First-principles data

MgZnGe4O10 in C2 was studied in r2SCAN, where its average volume per atom equals 11.3 Å³ per atom.
Zn3CuSn3SiP8 in C2 was studied in r2SCAN, where its average volume per atom equals 21.2 Å³ per atom.
Within r²SCAN+SOC, TaPd in P4/mmm is found to have an average volume per atom of 16.0 Å³ per atom.
Within PET-OMAD-S (machine-learned potential), Sc2Mo2BC2 in P1 is found to have an average volume per atom of 13.0 Å³ per atom.
Within PBEsol, PdPt5AlIn in Immm is found to have an average volume per atom of 15.2 Å³ per atom.
NbMoCr3C2 (niobium molybdenum chromium carbide) in Cm was studied in r2SCAN, where its average volume per atom equals 10.7 Å³ per atom.
Within r²SCAN+D3(BJ), magnesium metagermanate in P21/m is found to have an average volume per atom of 11.8 Å³ per atom. Measurements on MgGeO3 (C2/c) find a volume of 10.88 Å³/atom (293 K, diffraction).
the La-Ag-Sn compound La4Ag3Sn in I4/mmm was studied in PBEsol, where its average volume per atom equals 27.3 Å³ per atom.
ordered Mg0.5Cd0.5S in P-4m2 was studied in MACE-MPA-0 (machine-learned potential), where its average volume per atom equals 24.7 Å³ per atom.
Within MEAM (force field), the Fe-Co compound Fe2Co5 in C2/m is found to have an average volume per atom of 11.3 Å³ per atom.
Within PBEsol, the Ru-Pt compound Ru2Pt3 in R-3m is found to have an average volume per atom of 14.4 Å³ per atom.
Within PET-OMat-S (machine-learned potential), FeAl6Ge2 (iron aluminum germanide) in P-62m is found to have an average volume per atom of 16.2 Å³ per atom.
Sr4CdInSi2 in Pmm2 was studied in PBEsol, where its average volume per atom equals 30.8 Å³ per atom.
Cs2LiAgBr4 in P4mm was studied in r2SCAN, where its average volume per atom equals 34.9 Å³ per atom.
Within PET-OMat-S (machine-learned potential), the Hg-Mo-Ir compound HgMoIr2 in P4/mmm is found to have an average volume per atom of 16.3 Å³ per atom.
Within r²SCAN+rVV10, ZnMoF6 (zinc molybdenum fluoride) in C2/m is found to have an average volume per atom of 12.7 Å³ per atom.
BaSrAu4Al2Sn2 in Imma was studied in PBEsol, where its average volume per atom equals 23.2 Å³ per atom.
Within r2SCAN, AlB2-type titanium diboride is found to have an average volume per atom of 8.5 Å³ per atom. In the lab, TiB2 (P6/mmm) shows a volume of 8.59 Å³/atom (diffraction).
the Co-Ni-Pd compound Co12Ni3Pd in P-6m2 was studied in EAM (force field), where its average volume per atom equals 11.4 Å³ per atom.
Within HSE12s, TaNb7N8 in P-6m2 is found to have an average volume per atom of 10.4 Å³ per atom.
Within PBEsol, Sr4PbS5 (strontium lead sulfide) in I4/m is found to have an average volume per atom of 26.5 Å³ per atom.
Ti4CrAlN2 (titanium chromium aluminum nitride) in P-6m2 was studied in r2SCAN, where its average volume per atom equals 13.0 Å³ per atom.
LaPtNi2Pd2 in Cmmm was studied in SG4, where its average volume per atom equals 16.3 Å³ per atom.
Within PET-MAD-S 1.6 (machine-learned potential), the Ag-Cu compound Ag8Cu in P-1 is found to have an average volume per atom of 16.8 Å³ per atom.
Be2In4SiGeN8 in Amm2 was studied in r2SCAN, where its average volume per atom equals 12.0 Å³ per atom.
Cd2TaNbO7 (cadmium tantalum niobium oxide) in Cm was studied in r2SCAN, where its average volume per atom equals 15.5 Å³ per atom.
Within PET-OMat-S (machine-learned potential), Nb4Si4BiSb3 in I4mm is found to have an average volume per atom of 18.9 Å³ per atom.
TiCoP (titanium cobalt phosphide) in Pnma was studied in r2SCAN, where its average volume per atom equals 12.0 Å³ per atom.
Within r²SCAN+D3(BJ)-ATM, YCuS2 in P212121 is found to have an average volume per atom of 19.8 Å³ per atom. Experiment gives YCuS2 (Pnma) a volume of 21.06 Å³/atom (diffraction).
the Ti-Mo-Ir compound Ti3MoIr2 in Cmmm was studied in PBEsol, where its average volume per atom equals 14.7 Å³ per atom.
CaRuP in P4/nmm was studied in PBEsol, where its average volume per atom equals 18.3 Å³ per atom.
Within PBEsol, UPAs in P4/nmm is found to have an average volume per atom of 18.9 Å³ per atom.